Computed values

europium iron garnet (Fe5Eu3O12)
functional: r2SCAN
shear modulus of a randomly oriented polycrystal: 71.5 GPa
isotropic modulus of elasticity E: 185 GPa
ν_iso: 0.297
elastic stiffness coefficient c11: 254 GPa
elastic stiffness coefficient c12: 102 GPa
elastic stiffness coefficient c13: 102 GPa
lab value: shear modulus 74.5 GPa (garnet, 298 K, Hill average of single-crystal stiffnesses), Young's modulus 192.6 GPa (garnet, 298 K, Hill average of single-crystal stiffnesses), Poisson's ratio 0.293 (garnet, 298 K, Hill average of single-crystal stiffnesses), C11 251 GPa (garnet), C12 107 GPa (garnet)

pyrochlore Ti2Y2O7
functional: PBE
shear modulus of a randomly oriented polycrystal: 99.4 GPa
isotropic modulus of elasticity E: 253 GPa
ν_iso: 0.273
elastic stiffness coefficient c11: 332 GPa
elastic stiffness coefficient c12: 112 GPa
elastic stiffness coefficient c13: 112 GPa
lab value: C11 329.5 GPa (single crystal, resonant ultrasound spectroscopy)

Cu6Sn5 (C2/c)
functional: BLYP
shear modulus of a randomly oriented polycrystal: 22.9 GPa
isotropic modulus of elasticity E: 61.0 GPa
ν_iso: 0.331
elastic stiffness coefficient c11: 95.9 GPa
elastic stiffness coefficient c12: 40.9 GPa
elastic stiffness coefficient c13: 45.1 GPa
lab value: shear modulus 32.68 GPa (293 K, from Young's modulus and Poisson's ratio measured in compression), Young's modulus 85.56 GPa (293 K, static compression test), Poisson's ratio 0.31 (ultrasonic pulse-echo)

rock-salt SrSe
functional: revTPSS
shear modulus of a randomly oriented polycrystal: 28.6 GPa
isotropic modulus of elasticity E: 70.1 GPa
ν_iso: 0.227
elastic stiffness coefficient c11: 101 GPa
elastic stiffness coefficient c12: 13.7 GPa
elastic stiffness coefficient c13: 13.7 GPa

GaLiO2 (Pna2_1, orthorhombic)
functional: SCAN
shear modulus of a randomly oriented polycrystal: 51.6 GPa
isotropic modulus of elasticity E: 133 GPa
ν_iso: 0.290
elastic stiffness coefficient c11: 197 GPa
elastic stiffness coefficient c12: 84.9 GPa
elastic stiffness coefficient c33: 173 GPa

hcp Cd (P63/mmc)
functional: PBEsol
shear modulus of a randomly oriented polycrystal: 22.6 GPa
isotropic modulus of elasticity E: 59.9 GPa
ν_iso: 0.327
elastic stiffness coefficient c11: 116 GPa
elastic stiffness coefficient c12: 51.6 GPa
elastic stiffness coefficient c13: 44.0 GPa
lab value: shear modulus 24 GPa (hexagonal), Young's modulus 49.9 GPa (A3), Poisson's ratio 0.3 (293 K, isotropic solid), C11 115.8 GPa (hcp, single crystal), C12 40.4 GPa, C13 40.3 GPa (hcp (Mg type), single crystal)

LiF
functional: revPBE+D3
shear modulus of a randomly oriented polycrystal: 55.9 GPa
isotropic modulus of elasticity E: 133 GPa
ν_iso: 0.192
elastic stiffness coefficient c11: 133 GPa
elastic stiffness coefficient c12: 41.3 GPa
elastic stiffness coefficient c13: 41.3 GPa
lab value: shear modulus 48.82 GPa (rock salt, 295 K, adiabatic, Hill average from single-crystal constants, ultrasonic pulse), Young's modulus 110 GPa, Poisson's ratio 0.225, C11 119 GPa (NaCl type, single crystal), C12 42 GPa (rock-salt, single crystal, 293 K)

alpha-Sn (Fd-3m)
functional: B3LYP
shear modulus of a randomly oriented polycrystal: 25.6 GPa
isotropic modulus of elasticity E: 62.2 GPa
ν_iso: 0.214
elastic stiffness coefficient c11: 60.8 GPa
elastic stiffness coefficient c12: 24.0 GPa
elastic stiffness coefficient c13: 24.0 GPa
lab value: C11 69 GPa (cubic, single crystal), C12 29 GPa (diamond); Sn (I41/amd): Young's modulus 50 GPa, Poisson's ratio 0.36; Sn (tetragonal, I41/amd): shear modulus 20.4 GPa (polycrystal)

AlTa2C MAX phase (P6_3/mmc, hexagonal)
functional: revPBE
shear modulus of a randomly oriented polycrystal: 121 GPa
isotropic modulus of elasticity E: 299 GPa
ν_iso: 0.237
elastic stiffness coefficient c11: 333 GPa
elastic stiffness coefficient c12: 113 GPa
elastic stiffness coefficient c13: 124 GPa
lab value: shear modulus 121 GPa (211 MAX phase), Young's modulus 292 GPa (polycrystal, experiment), Poisson's ratio 0.2 (211 MAX phase)

MgNaF3 (Pnma, orthorhombic)
functional: AM05
shear modulus of a randomly oriented polycrystal: 41.8 GPa
isotropic modulus of elasticity E: 104 GPa
ν_iso: 0.244
elastic stiffness coefficient c11: 129 GPa
elastic stiffness coefficient c12: 38.3 GPa
elastic stiffness coefficient c13: 45.8 GPa
lab value: shear modulus 46.7 GPa (perovskite, 298 K, Voigt-Reuss-Hill average)

diopside (MgCaSi2O6)
functional: HSE06
shear modulus of a randomly oriented polycrystal: 69.5 GPa
isotropic modulus of elasticity E: 172 GPa
ν_iso: 0.235
elastic stiffness coefficient c11: 201 GPa
elastic stiffness coefficient c12: 68.2 GPa
elastic stiffness coefficient c13: 54.9 GPa
lab value: shear modulus 73 GPa (powder, ultrasonic interferometry), Young's modulus 170 GPa (diopside, sintered bioceramic), Poisson's ratio 0.26 (diopside)

scheelite-type PbWO4 (I41/a)
functional: RPBE
shear modulus of a randomly oriented polycrystal: 17.0 GPa
isotropic modulus of elasticity E: 46.2 GPa
ν_iso: 0.359
elastic stiffness coefficient c11: 81.8 GPa
elastic stiffness coefficient c12: 49.2 GPa
elastic stiffness coefficient c13: 40.9 GPa

chalcopyrite InCuSe2
functional: PBE+D3
shear modulus of a randomly oriented polycrystal: 21.2 GPa
isotropic modulus of elasticity E: 57.0 GPa
ν_iso: 0.343
elastic stiffness coefficient c11: 76.5 GPa
elastic stiffness coefficient c12: 52.2 GPa
elastic stiffness coefficient c13: 52.3 GPa
lab value: shear modulus 21.81 GPa (polycrystal, 295 K, from pulse-echo speeds of sound), Young's modulus 68.8 GPa (chalcopyrite, ultrasound), Poisson's ratio 0.35 (polycrystal, 295 K, from pulse-echo speeds of sound)

fluorite-type PbF2
functional: r²SCAN0
shear modulus of a randomly oriented polycrystal: 26.2 GPa
isotropic modulus of elasticity E: 70.9 GPa
ν_iso: 0.351
elastic stiffness coefficient c11: 117 GPa
elastic stiffness coefficient c12: 60.2 GPa
elastic stiffness coefficient c13: 60.2 GPa
lab value: shear modulus 22.7 GPa (β), Young's modulus 60.6 GPa (β), Poisson's ratio 0.33 (β), C11 88.8 GPa (fluorite, single crystal), C12 47.2 GPa (cubic, single crystal, 300 K)

PbBrF (P4/nmm)
functional: HSE06+D3
shear modulus of a randomly oriented polycrystal: 21.1 GPa
isotropic modulus of elasticity E: 55.6 GPa
ν_iso: 0.316
elastic stiffness coefficient c11: 82.7 GPa
elastic stiffness coefficient c12: 44.2 GPa
elastic stiffness coefficient c13: 40.1 GPa

FeGeO6H6 (P1, triclinic)
functional: r²SCAN0
shear modulus of a randomly oriented polycrystal: 54.3 GPa
isotropic modulus of elasticity E: 135 GPa
ν_iso: 0.239

CsCl-type AgMg
functional: LDA
shear modulus of a randomly oriented polycrystal: 34.0 GPa
isotropic modulus of elasticity E: 89.6 GPa
ν_iso: 0.319
elastic stiffness coefficient c11: 101 GPa
elastic stiffness coefficient c12: 73.3 GPa
elastic stiffness coefficient c13: 73.3 GPa
lab value: C11 84 GPa (B2, single crystal, 298 K), C12 56.35 GPa (single crystal, 300 K, ultrasonic pulse-echo)

garnet-type Al2Co3Si3O12
functional: MS2
shear modulus of a randomly oriented polycrystal: 93.2 GPa
isotropic modulus of elasticity E: 240 GPa
ν_iso: 0.285
elastic stiffness coefficient c11: 313 GPa
elastic stiffness coefficient c12: 121 GPa
elastic stiffness coefficient c13: 121 GPa

rhodochrosite (MnCO3)
functional: PBEsol
shear modulus of a randomly oriented polycrystal: 45.1 GPa
isotropic modulus of elasticity E: 119 GPa
ν_iso: 0.316
elastic stiffness coefficient c11: 210 GPa
elastic stiffness coefficient c12: 90.9 GPa
elastic stiffness coefficient c13: 72.5 GPa
lab value: C11 224 GPa (Brillouin scattering), C12 93 GPa (Brillouin scattering), C13 76 GPa (Brillouin scattering)

lacunar spinel V4GaS8 (F-43m, cubic)
functional: BLYP
shear modulus of a randomly oriented polycrystal: 39.3 GPa
isotropic modulus of elasticity E: 96.1 GPa
ν_iso: 0.223
elastic stiffness coefficient c11: 99.9 GPa
elastic stiffness coefficient c12: 36.7 GPa
elastic stiffness coefficient c13: 36.7 GPa

cubic CdF2
functional: LDA
shear modulus of a randomly oriented polycrystal: 35.8 GPa
isotropic modulus of elasticity E: 98.2 GPa
ν_iso: 0.371
elastic stiffness coefficient c11: 205 GPa
elastic stiffness coefficient c12: 87.9 GPa
elastic stiffness coefficient c13: 87.9 GPa
lab value: shear modulus 33 GPa, Poisson's ratio 0.36 (fluorite, 295 K, Hill average of single-crystal constants, ultrasonic pulse), C11 184 GPa (fluorite, single crystal, 295 K), C12 66.7 GPa

Cu2CeSi2 (I4/mmm, tetragonal)
functional: revPBE+D3
shear modulus of a randomly oriented polycrystal: 87.8 GPa
isotropic modulus of elasticity E: 216 GPa
ν_iso: 0.230
elastic stiffness coefficient c11: 238 GPa
elastic stiffness coefficient c12: 61.4 GPa
elastic stiffness coefficient c13: 96.0 GPa

zircon-type VDyO4
functional: vdW-DF-cx
shear modulus of a randomly oriented polycrystal: 51.7 GPa
isotropic modulus of elasticity E: 138 GPa
ν_iso: 0.337
elastic stiffness coefficient c11: 259 GPa
elastic stiffness coefficient c12: 50.6 GPa
elastic stiffness coefficient c13: 86.8 GPa
lab value: C11 242 GPa (tetragonal I4_1/amd, 298 K, Brillouin scattering), C12 50 GPa

rutile ZnF2
functional: vdW-DF3-opt2
shear modulus of a randomly oriented polycrystal: 34.1 GPa
isotropic modulus of elasticity E: 92.5 GPa
ν_iso: 0.357
elastic stiffness coefficient c11: 122 GPa
elastic stiffness coefficient c12: 96.9 GPa
elastic stiffness coefficient c13: 90.1 GPa
lab value: shear modulus 39.4 GPa, Poisson's ratio 0.341 (rutile, 298 K, Hill average of single-crystal constants, ultrasonic pulse), C11 125.5 GPa, C12 91.8 GPa, C13 83 GPa